Calculations on PtAgIr6 in P4/mmm with rev-vdW-DF2 yield a mean density of states in a window of roughly ±0.2 eV centred on EF of 1.499 states/eV per atom. Calculations on Ni3AuIn2 in P6/mmm with r²SCAN yield a mean density of states in a window of roughly ±0.2 eV centred on EF of 0.772 states/eV per atom. With HISS, we obtain for TaV7 in I4/mmm (at 8 GPa) a mean density of states in a window of roughly ±0.2 eV centred on EF of 1.091 states/eV per atom. With GGA-PBEsol, we obtain for EuCoRh4P2 in Immm a mean density of states in a window of roughly ±0.2 eV centred on EF of 1.208 states/eV per atom, a spin polarisation of the electronic states near the Fermi level of 51.40 % and a maximum spin magnetic moment on a single atom of 6.588 μB. Calculations on Au2CuSb in P4/mmm with GGA-PBEsol yield a mean density of states in a window of roughly ±0.2 eV centred on EF of 0.354 states/eV per atom and a Fermi-surface average of vF of 7.622 10⁵ m/s. With r²SCAN+rVV10, we obtain for LaPbBi2 in P4/mmm (remark: doubtful) a mean density of states in a window of roughly ±0.2 eV centred on EF of 0.587 states/eV per atom and a Fermi-surface average of vF of 7.120 10⁵ m/s. With OFR2, we obtain for MnCu4Hg5 in P4/mmm (under biaxial strain of +2.4% in the (001) plane, other dimensions fixed) a mean density of states in a window of roughly ±0.2 eV centred on EF of 0.331 states/eV per atom, a spin polarisation of the electronic states near the Fermi level of -14.27 % and a maximum spin magnetic moment on a single atom of 4.061 μB. Calculations on SiMnSe4 in C2/m with rVV10 yield a mean density of states in a window of roughly ±0.2 eV centred on EF of 0.241 states/eV per atom, a spin polarisation of the electronic states near the Fermi level of -9.52 % and a maximum spin magnetic moment on a single atom of 2.846 μB. Calculations on ThSi2-type yttrium disilicide in I41/amd with r²SCAN-L yield a mean density of states in a window of roughly ±0.2 eV centred on EF of 0.412 states/eV per atom. Calculations on AlB2-type plutonium diboride (uniaxially strained by +3% along [0001]) with v2-sregTM (remark: not the ground state) yield a mean density of states in a window of roughly ±0.2 eV centred on EF of 1.077 states/eV per atom, a Fermi-surface average of vF of 1.975 10⁵ m/s, a spin polarisation of the electronic states near the Fermi level of 63.47 % and a maximum spin magnetic moment on a single atom of 3.940 μB. With optB88-vdW, we obtain for Ti2W2C3 in R-3m a mean density of states in a window of roughly ±0.2 eV centred on EF of 0.486 states/eV per atom. Calculations on Fe4Pt3Ni in Pmmm with SCAN yield a mean density of states in a window of roughly ±0.2 eV centred on EF of 0.577 states/eV per atom, a spin polarisation of the electronic states near the Fermi level of -48.99 % and a maximum spin magnetic moment on a single atom of 3.180 μB. With GGA-PBEsol, we obtain for NiRuF6 in P312 a mean density of states in a window of roughly ±0.2 eV centred on EF of 0.608 states/eV per atom, a spin polarisation of the electronic states near the Fermi level of -99.89 % and a maximum spin magnetic moment on a single atom of 1.688 μB. With mBEEF, we obtain for Bi3Se4 in R-3m (-3% isotropic strain within the (0001) plane) a mean density of states in a window of roughly ±0.2 eV centred on EF of 0.462 states/eV per atom. With AM05, we obtain for UAsTe in P4/nmm a mean density of states in a window of roughly ±0.2 eV centred on EF of 2.681 states/eV per atom, a spin polarisation of the electronic states near the Fermi level of 86.48 % and a maximum spin magnetic moment on a single atom of 2.094 μB. As measured, UAsTe (I4/mmm) has an ordered moment of 1.29 μB (for U, neutron diffraction). With r²SCAN, we obtain for Co3Ag2Cu in C2/m a mean density of states in a window of roughly ±0.2 eV centred on EF of 0.574 states/eV per atom, a spin polarisation of the electronic states near the Fermi level of -57.07 % and a maximum spin magnetic moment on a single atom of 1.944 μB. Calculations on BaAg2AlS4 in I-42m with rMS-RPBEl yield a mean density of states in a window of roughly ±0.2 eV centred on EF of 0.381 states/eV per atom. With GGA-PBEsol, we obtain for Co4Al3Si in P4/mmm (at a pressure of 10 GPa) a mean density of states in a window of roughly ±0.2 eV centred on EF of 0.515 states/eV per atom, a spin polarisation of the electronic states near the Fermi level of 17.34 % and a maximum spin magnetic moment on a single atom of 0.420 μB. With GGA-PBEsol, we obtain for Ca6AlSnO2 in Fm-3m (-1.5% isotropic strain within the (001) plane) a mean density of states in a window of roughly ±0.2 eV centred on EF of 0.567 states/eV per atom, an energy relative to the unstrained structure of 3.070 meV/atom and an average in-plane stress (tensile positive) of -1.488 GPa. Calculations on Cs2NaZnF6 in Fm-3m (-0.5% isotropic strain within the (111) plane) with r²SCAN (remark: doubtful: the average over energy may be far from the value at the Fermi level itself, and can even change the other way) yield a mean density of states in a window of roughly ±0.2 eV centred on EF of 0.907 states/eV per atom. Calculations on Heusler TaCo2Al (+2% isotropic strain within the (110) plane) with vdW-DF-cx yield a mean density of states in a window of roughly ±0.2 eV centred on EF of 0.646 states/eV per atom, a Fermi-surface average of vF of 2.451 10⁵ m/s, a spin polarisation of the electronic states near the Fermi level of 0.10 % and a maximum spin magnetic moment on a single atom of 0.841 μB. Experiment gives unstrained TaCo2Al (Fm-3m) an ordered moment of 0.75 μB (for Co). With r²SCAN, we obtain for Lu2BiO2 in I4/mmm (at 8 GPa) a mean density of states in a window of roughly ±0.2 eV centred on EF of 0.105 states/eV per atom. With LDA, we obtain for Ti2Ru2CoCuAl2 in P-4m2 a mean density of states in a window of roughly ±0.2 eV centred on EF of 0.515 states/eV per atom, a Hill shear modulus of 90.61 GPa, an aggregate Young's modulus Y (VRH) of 238.2 GPa, an elastic stiffness constant C11 of 348.7 GPa, an elastic stiffness constant C12 of 124.0 GPa and an elastic stiffness constant C13 of 171.4 GPa. Calculations on NbCo2NiSi5 in P3m1 with LDA yield a mean density of states in a window of roughly ±0.2 eV centred on EF of 0.244 states/eV per atom. Calculations on Rh2Li3 in R-3m (at a pressure of 4 GPa) with WC yield a mean density of states in a window of roughly ±0.2 eV centred on EF of 0.902 states/eV per atom. Calculations on Ba2AgPd3Al4 in P-4m2 with revTPSS yield a mean density of states in a window of roughly ±0.2 eV centred on EF of 0.627 states/eV per atom. Calculations on Pd3Fe2Co in Cm with BEEF-vdW yield a mean density of states in a window of roughly ±0.2 eV centred on EF of 0.785 states/eV per atom, a spin polarisation of the electronic states near the Fermi level of -65.62 % and a maximum spin magnetic moment on a single atom of 2.871 μB. With r²SCAN, we obtain for Pd2Ir3Ni2 in R3m (cell parameters taken from Pd2Co3Ni2) a mean density of states in a window of roughly ±0.2 eV centred on EF of 1.078 states/eV per atom. With r²SCAN, we obtain for CsNaCd2Sb2 in P-3m1 (uniaxially strained by +3% along [1-100]) a mean density of states in a window of roughly ±0.2 eV centred on EF of 0.082 states/eV per atom, an energy relative to the unstrained structure of 3.941 meV/atom and a σ (uniaxial, tension positive) of 1.300 GPa. Calculations on Ru6BSi2 in P-62m with PBEsol+SOC yield a mean density of states in a window of roughly ±0.2 eV centred on EF of 0.783 states/eV per atom. With PBEsol+D3(BJ), we obtain for AgSb2PSe2 in I-4m2 (cell parameters taken from AgIn2PSe2) a mean density of states in a window of roughly ±0.2 eV centred on EF of 0.447 states/eV per atom. With PBEsol+SOC, we obtain for Co6N in P-31m (spins ferromagnetic) a mean density of states in a window of roughly ±0.2 eV centred on EF of 1.210 states/eV per atom, a maximum spin magnetic moment on a single atom of 1.341 μB and a magnitude of the largest atomic orbital magnetic moment of 0.050 μB.